Q: What does r2SCAN+rVV10 give for an ordered Cd0.5Zn0.5Br2(100) slab (No. 110)?
A: The ionization potential is 6.86 eV.

Task: estimate the Boltzmann equation in r2SCAN result for AgCuSiTe3 (Cc) (temperature: 300).
Answer: mean lattice thermal conductivity at 300 K by the Boltzmann equation in r2SCAN 1.69 W/(m K), lattice thermal conductivity in its worst direction at 300 K by the Boltzmann equation in r2SCAN 1.60 W/(m K), ratio of the best direction's lattice thermal conductivity to the worst's at 300 K by the Boltzmann equation in r2SCAN 1.12, mean width of the phonons, as a share of their frequency, at 300 K by the Boltzmann equation in r2SCAN 2.89 % and share of the lattice thermal conductivity that is tunnelling between modes at 300 K by the Boltzmann equation in r2SCAN 4.80 %

Task: estimate the r2SCAN+D4 result for GeNb9O9Cl20F (No. 8).
Answer: density 3.52 g/cm³

Q: What does r2SCAN+rVV10 give for ordered BaAlGe0.75Si0.25 (No. 25) (remark: the magnetic order is undecided)?
A: The largest atomic moment is 0.09 μB, the magnetisation is 0.02 T and the size of the spin polarisation at Fermi level is 7 %.

Task: estimate the r2SCAN+rVV10 result for Zn2InPS2 (No. 29) (temperature: 300).
Answer: lattice thermal conductivity in its best direction at 300 K by the Boltzmann equation in r2SCAN 20.97 W/(m K), mean lattice thermal conductivity with one isotope of each element at 300 K by the Boltzmann equation in r2SCAN 19.31 W/(m K), share of the heat-carrying phonons' scattering that is by four-phonon collisions at 300 K by the Boltzmann equation in r2SCAN 15.0 %, free path beyond which half of the heat is carried at 300 K by the Boltzmann equation in r2SCAN 366.9 nm, lattice thermal conductivity along a at 300 K by the Boltzmann equation in r2SCAN 17.83 W/(m K) and lattice thermal conductivity along b at 300 K by the Boltzmann equation in r2SCAN 17.62 W/(m K)

Q: What does r2SCAN give for the (11-3) surface of Zr6Ti2Re (C2/m)?
A: The surface energy is 1.84 J/m².

Q: What does r2SCAN give for PaGe (No. 12)?
A: The density is 10.83 g/cm³, the energy above competing phases is 85 meV/atom, the cohesive energy is 5.59 eV/atom and the states at Fermi level is 1.19 per eV per atom.

Task: estimate the r2SCAN result for ScTiBe10 (No. 191).
Answer: net moment 0.00 μB per atom

Task: estimate the r2SCAN result for the (310) surface of BiInO3 (Pna21).
Answer: surface energy 0.85 J/m²

Q: What does AMSET in r2SCAN with spin-orbit coupling give for TmTh2Pt2AgSn3 (No. 156) (temperature: 300, carriers: holes, doping: 19)?
A: The mobility of holes at 300 K by AMSET is 670 cm²/(V s), the Seebeck coefficient with 10¹⁹ holes per cm³ at 300 K by AMSET is 242 μV/K and the peak power factor with holes at 300 K by AMSET is 47.9 μW/(cm K²).

Q: What does r2SCAN give for Sc2MgC4 (P2/m)?
A: The density is 3.16 g/cm³, the cohesive energy is 5.96 eV/atom and the states at Fermi level is 0.093 per eV per atom.

Q: What does r2SCAN+rVV10 give for PaNb3O10 (No. 191)?
A: The shear modulus is 105 GPa and the Young's modulus is 273 GPa.

Q: What does HSE06 give for gallium monoselenide (No. 58)?
A: The computed least direct gap is 2.41 eV and the computed band gap with spin-orbit coupling is 2.29 eV.
Experiment gives GaSe (P-6m2) a band gap of 2.0 eV (300 K). Experiment gives GaSe (phase not stated) a smallest direct gap of 2.02 eV (single crystal, 298 K).

Q: What does r2SCAN give for ordered Sn1.5Ge0.5O3 (No. 146)?
A: The shear modulus is 22 GPa and the Young's modulus is 55 GPa.

Task: estimate the r2SCAN result for FePdP (Pnma).
Answer: shear modulus 69 GPa and Young's modulus 181 GPa

Task: estimate the r2SCAN result for calcium metavanadate (No. 12).
Answer: volume 14.2 Å³ per atom

Q: What does r2SCAN give for YAlH6 (No. 166)?
A: The volume is 8.4 Å³ per atom.

Q: What does r2SCAN give for BaZn13 (No. 226)?
A: The net moment is 0.00 μB per atom.

Task: estimate the r2SCAN result for SrBe3O4 (No. 190).
Answer: net moment 0.00 μB per atom

Task: estimate the r2SCAN result for a CaIn4Pb5(100) slab (No. 65).
Answer: surface energy 0.38 J/m²

Task: estimate the r2SCAN result for ordered Ga0.5Al0.5I2 (No. 52).
Answer: shear modulus 3 GPa and Young's modulus 7 GPa

Q: What does HSE06 give for Li4TeO5 (No. 87)?
A: The computed band gap is 4.56 eV.

Task: estimate the r2SCAN result for NaBa2CaHf3TaO12 (No. 1).
Answer: net moment 0.00 μB per atom

Q: What does r2SCAN give for NiHfGe2O7 (No. 1)?
A: The net moment is 0.00 μB per atom.